DFT results

α-PbO (space group P4/nmm) | DFT (LDA) | computed minimum direct band gap: 2.140 eV [lab value: smallest direct gap = 2.84 eV (300 K, optical absorption)]
Se (space group P3121) | PBE+D3 | computed minimum direct band gap: 0.607 eV [lab value: smallest direct gap = 1.95 eV (at an unstated temperature)]
tetragonal BaAl2ZrO6 (space group P4/mmm) | HSE06@PBE | computed minimum direct band gap: 4.059 eV
monoclinic NbSe2Br2 (space group C2/m) | GW (G0W0 from PBE) | computed minimum direct band gap: 1.529 eV
normal spinel MgGa2O4, at 1.5 GPa | LDA (VWN) | computed minimum direct band gap: 3.329 eV
Pb3Se2Te (space group C2/m), +1% biaxial strain in the (001) plane | HSE06@PBE | computed minimum direct band gap: 0.547 eV
orthorhombic Pb2BiTaO6 (space group Amm2), -2.25% biaxial strain in the (001) plane | HSE06@PBE | computed minimum direct band gap: 2.475 eV
MoS2, two-dimensional (2D) nanosheet, +1% biaxial strain in its plane | DFT-PBE | computed minimum direct band gap: 1.578 eV